First-principles data

compound & symmetry & case & observed & method & remark & result \\
\hline
Zr2Ag & #139 & +2% uniaxial strain along [100], other dimensions held & - & LDA (VWN) & - & DOS within ~0.2 eV of E_F 0.626 states/eV per atom; mean Fermi speed 4.018 10⁵ m/s \\
rutile TiO2 & - & -1.2% uniaxial strain along [001] & unstrained TiO2 (P42/mnm): volume = 10.38 Å³/atom (diffraction) & GFN1-xTB (tight binding) & - & mean atomic volume 9 Å³/atom \\
K2NaGaAs2 & Ibam & -1% biaxial strain in the (001) plane & - & DFT (PBEsol) & doubtful & static dielectric constant κ 14 \\
Pb5Ge11 & #156 & - & - & DFT-LDA & - & C33 120.5 GPa; C44 27.24 GPa; ν (Hill average) 0.254; speed of sound (longitudinal, polycrystalline) 3.667 km/s; shear sound speed (polycrystalline) 2.105 km/s; Debye temperature Θ_D from the average sound velocity 233.9 K \\
Cd3S2Se & P-3m1 & +1.5% biaxial strain in the (10-10) plane, other dimensions held & - & DFT (PBEsol) & - & D(E_F) 0.115 states/eV per atom; total energy per atom referenced to zero strain 5.029 meV per atom; direction-averaged in-plane stress σ_ip (positive for tension) 2.500 GPa \\
GeSi4C5 & P3m1 & - & - & PBE+D2 & - & harmonic average of the effective mass of holes over crystal directions 0.565 m₀ \\
VSnS2Se2 & #156 & +0.75% biaxial strain in the (0001) plane & - & PBE+D3(BJ) & - & lattice strain Δd/d_0 of the (0001) planes -0.532 % \\
Pt3Fe & #221 & on the lattice of Co3Fe & unstrained Pt3Fe (phase not stated): ordered moment = 3.3 μB (for Fe) & DFT (PBEsol) & - & DOS within ~0.2 eV of E_F 1.098 states/eV per atom; mean Fermi speed 3.719 10⁵ m/s; spin polarization near E_F -28.88 %; max. atomic spin moment m_s 2.409 Bohr magnetons \\
Ga2Al4NAs5 & #156 & - & - & GFN1-xTB (tight binding) & doubtful: the cell is unstable against strain in DFT & isotropic shear modulus μ (Hill approximation) 26.83 GPa; Young's modulus (Voigt–Reuss–Hill average) 71.06 GPa; C11 106.3 GPa; C12 54.85 GPa; C13 38.51 GPa; C33 130.3 GPa \\
Mg2GaAl3O8 & #12 & -2.4% biaxial strain in the (100) plane, other dimensions held & - & MACE-MPA-0 (machine-learned potential) & - & total energy per atom referenced to zero strain 16.37 meV per atom; direction-averaged in-plane stress σ_ip (positive for tension) -11.72 GPa \\
Ca2MnZn2Ga9 & #21 & - & - & DFT (PBE) & - & length of lattice vector a 5.043 Å; lattice parameter b 10.18 Å; c 10.28 Å \\
rhombohedral GeSe & #160 & - & GeSe (gamma, hexagonal layered, P63mc): highest zone-centre phonon = 269 cm⁻¹ (Raman spectroscopy) & DFT (PBE) & without LO-TO splitting & highest Γ-point phonon frequency 159 cm⁻¹ \\
CaCl2 & Fm-3m & - & - & SevenNet-0 (machine-learned potential) & - & isotropic shear modulus μ (Hill approximation) 10.39 GPa; Young's modulus (Voigt–Reuss–Hill average) 28.56 GPa; C11 87.72 GPa; C12 12.79 GPa; C44 2.65 GPa; ν (Hill average) 0.374 \\
GaB5N3P3 & P-6m2 & - & - & rev-vdW-DF2 & - & harmonic average of the effective mass of holes over crystal directions 0.193 m₀ \\
HfOSe & F-43m & - & - & DFT (PBE) & - & formation enthalpy -1.4 eV per atom \\
ScLuF6 & #10 & - & - & DFT (r2SCAN) & - & mean atomic volume 13 Å³/atom \\
rock-salt BaTe & Fm-3m & +1.2% uniaxial strain along [001] & - & WC & - & computed lowest direct bandgap 1.819 eV \\
Ga2SeS & #186 & +1% uniaxial strain along [1-100] & - & PBE+D3(BJ) & - & frequency of the lowest Γ-point optical mode (negative values denote imaginary frequencies) 23.97 cm⁻¹ \\
Pb2CGe & #160 & - & - & DFT (PBEsol) & - & formation enthalpy 1.0 eV per atom \\
YGaN2 & #156 & - & - & DFT (PBEsol) & - & mean atomic volume 15 Å³/atom \\
Pb3SSe2 & #12 & +2.4% biaxial strain in the (001) plane & - & r2SCAN+rVV10 & - & mean atomic volume 29 Å³/atom \\
GaAl2As3 & Cm & Cm order with 44% unlike pairs & - & DFT (PBEsol) & - & total energy with respect to the Cm configuration with 39% unlike-atom pairs 0.190 meV per atom \\
HfWO5 & #26 & - & - & DFT (PBEsol) & - & theoretical density 6.214 g/cm³; mean nearest-neighbour distance 1.847 Å; length of lattice vector a 3.539 Å; lattice parameter b 11.11 Å; c 6.010 Å; ⟨d⟩ from the Hf site to its 4 NNs 1.958 Å \\
PbCrSn & #21 & - & - & DFT (PBE) & - & formation enthalpy 0.3 eV per atom \\
CdSnGa4O8 & #216 & - & - & DFT (PBEsol) & - & formation enthalpy -1.7 eV per atom \\
Cu2InAlO4 & P-3m1 & - & - & PBEsol+U & - & mean atomic volume 12 Å³/atom \\
InAlN2 & Cm & +3% uniaxial strain along [100] & - & DFT-LDA & - & mean atomic volume 13 Å³/atom \\
In2Si2O7 & C2/m & at 6 GPa & In2Si2O7 (C2/m) at ambient pressure: volume = 11.89 Å³/atom (300 K, diffraction) & PET-OMat-S (machine-learned potential) & - & mean atomic volume 12 Å³/atom \\
ScN & #225 & on the lattice of InN & ScN (Fm-3m): bulk modulus = 221 GPa (powder, synchrotron XRD in a diamond anvil cell to 53.9 GPa) & DFT (PBEsol) & - & bulk elastic modulus 126 GPa \\
AuCu9In2 & Cmmm & at 6 GPa & - & DFT (PBE) & - & mean atomic volume 14 Å³/atom \\
Li2AgHF2 & #164 & -1.5% biaxial strain in the (0001) plane & - & DFT (PBEsol) & - & length of lattice vector a 2.866 Å; c 8.221 Å; theoretical density 4.565 g/cm³; mean nearest-neighbour distance 2.068 Å; shortest H–neighbor distance in the first coordination shell 2.040 Å; maximum distance from H to its first-shell neighbors 2.040 Å \\
Sc2InN3 & P-3m1 & at 1.5 GPa & - & DFT (PBE) & - & frequency of the lowest Γ-point optical mode (negative values denote imaginary frequencies) 115.0 cm⁻¹; one-third of the trace of the high-frequency dielectric tensor 9.501; n_avg (long-wavelength limit, mean over directions) 3.082; extraordinary minus ordinary refractive index -0.052 \\